Calculated properties

Calculations on TlO4Cl (F-43m) ((110) biaxial strain, ε_∥ = +2.25%, ε_⊥ = 0) with LDA (remark: doubtful) yield a m_h* (harmonic average over directions) of 2.457 m₀.

Calculations on BiIn (P4/mmm) with PBEsol yield a V/N of 29 Å3/atom. When BiIn (P4/nmm) is measured, the volume is 29.88 Å³/atom (diffraction).

Calculations on CuBiSe2 (Pmmn) with PBE+D3(BJ) yield a mean density of states in a window of roughly ±0.2 eV centred on E_F of 0.212 states/eV per atom.

With PBE, we obtain for LaBiAl2O6 (R32) a m_h* (harmonic average over directions) of 1.620 m₀.

Calculations on WSeTe (P-6m2) with PBE+D3(BJ) yield a V/N of 22 Å3/atom.

Calculations on HgSO4 (F-43m) with LDA yield an E_form of -1.0 eV atom⁻¹. Experimentally, HgSO4 (Pmn21) has a formation enthalpy of -165 kcal/mol (298 K).

Calculations on hcp Co (P63/mmc) with PBE yield a V/N of 11 Å3/atom. Measurements on it find a volume of 11.08 Å³/atom (diffraction).

With PBEsol, we obtain for TaNbAs2 (Imm2) (-1% biaxial strain in the (001) plane) a total energy per atom referenced to zero strain of 3.778 meV per atom and an average in-plane stress (tensile positive) of -3.366 GPa.

With BLYP, we obtain for BiCuSeO (P4/nmm) (pressurized to 2.5 GPa) a theoretical direct band gap of 0.491 eV.

Calculations on 1T-HfS2 (P-3m1) (-1.2% equibiaxial strain in (0001)) with PBE+D3(BJ) yield a V/N of 21 Å3/atom.

With PET-OMat-S+D3(BJ) (machine-learned potential), we obtain for In2GaAl3P2N4 (P1) (+3.6% equibiaxial strain in (001)) a total energy per atom referenced to zero strain of 27.13 meV per atom and an average in-plane stress (tensile positive) of 8.018 GPa.

With PBEsol, we obtain for TiO2 (P3_221) (fixed SnO2 cell) a lowest optical phonon frequency at Γ (imaginary shown as negative) of 96.21 cm⁻¹, an ε_∞ (isotropic average) of 3.983, a static refractive index n(0) averaged over directions of 1.996 and a linear birefringence (e-ray index minus o-ray index) of 0.140. In the lab, unstrained TiO2 (phase not stated) shows a refractive index of 2.9 (at 488 nm, 298 K). In the lab, unstrained TiO2 (rutile, P42/mnm) shows an electronic permittivity of 7.37 (weighted mean over directions) and a size of the birefringence of 0.287 (mean value).

Calculations on FeNi3Si2 (P-3m1) (at 3 GPa) with PBE yield a volume strain ε_V of -1.484 %.

Calculations on TaNb2N3 (Cm) (-0.75% [010] uniaxial strain) with PBEsol yield a V/N of 11 Å3/atom.

With PBEsol, we obtain for rock-salt GaN (Fm-3m) an E_form of -0.1 eV atom⁻¹. Experiment gives GaN (P63mc) a formation enthalpy of -160 kJ/mol (298 K, thermochemical tables).

With LDA, we obtain for ZnSnO3 (R32) (-1.2% equibiaxial strain in (0001)) an electron effective mass of 0.16 m₀.

Calculations on TaNbC2 (R-3m) with AM05 yield a V/N of 11 Å3/atom.

With PBE+U, we obtain for BaVF5 (Pmma) a theoretical k-mesh bandgap (can be wider than the actual bandgap, values under 0.1 eV given as 0) of 2.41 eV.

Calculations on TaMo5N6 (C2/m) with MACE-MPA-0 (machine-learned potential) yield an E_form of -0.5 eV atom⁻¹.

Calculations on MgZnO2 (C2/m) with PBEsol yield a static ε_r of 17.

With PBE+D3(BJ), we obtain for CrO3 (Ama2) (remark: without LO-TO splitting) a highest-frequency Γ mode without LO–TO splitting of 1050 cm⁻¹.

With non-SCC DFTB (tight binding), we obtain for orthorhombic tridymite (SiO2) (C222_1) (-1.5% [010] uniaxial strain) a total energy per atom referenced to zero strain of 0.667 meV per atom and a uniaxial tensile stress (negative in compression) of -0.963 GPa.

Calculations on Fe6PtNi5 (P4/mmm) with PET-OMat-S (machine-learned potential) yield a lowest optical phonon frequency at Γ (imaginary shown as negative) of 50.04 cm⁻¹.

Calculations on WMo (R-3m) (pressurized to 6 GPa) with PBEsol yield a volume strain ε_V of -2.040 %.